First-principles data

ThS2 (space group Fm-3m, no. 225) by r²SCAN -> energy above hull 0.0 meV/atom, cohesive energy 6.26 eV/atom, density 6.60 g/cm³, formation energy with spin-orbit coupling -2.309 eV/atom; vs measured: ThS2 (Pnma): cohesive energy 6.15 eV per atom (heats of formation); ThS2 (orthorhombic, Pnma): density 7.36 g/cm³, formation enthalpy -627 kJ/mol
BaNiCuGa (space group R3m, no. 160) by r²SCAN -> resistivity times mean free path along worst axis 33.4 ×10⁻¹⁶ Ω m²
C15 TiFe2 by r²SCAN -> volume 13.3 Å³ per atom; vs measured: TiFe2 (P63/mmc): volume 13.00 Å³/atom (diffraction)
BeAl2S4 (space group I-42m, no. 121) by HSE06 -> theoretical least direct gap 4.00 eV, theoretical band gap with spin-orbit coupling 3.98 eV
Li3PuS3 (space group R-3, no. 148) by r²SCAN -> theoretical band gap 0.77 eV
ScHfTaO6 (space group P4_2nm, no. 102) by r²SCAN -> nearest neighbours (Ta–O) 1.99 Å, nearest neighbours (Hf–O) 2.08 Å, nearest neighbours (Sc–O) 2.10 Å
TiPd12Bi3 (space group P4/mmm) by r²SCAN -> interband ε2 (3 eV) 16, interband ε2 (5 eV) 7.2
Cu3TiTe2Se2 (space group Cmm2) by r²SCAN -> mean Bader charge (Cu) 0.26 e, mean Bader charge (Ti) 1.52 e, mean Bader charge (Te) -0.41 e, mean Bader charge (Se) -0.74 e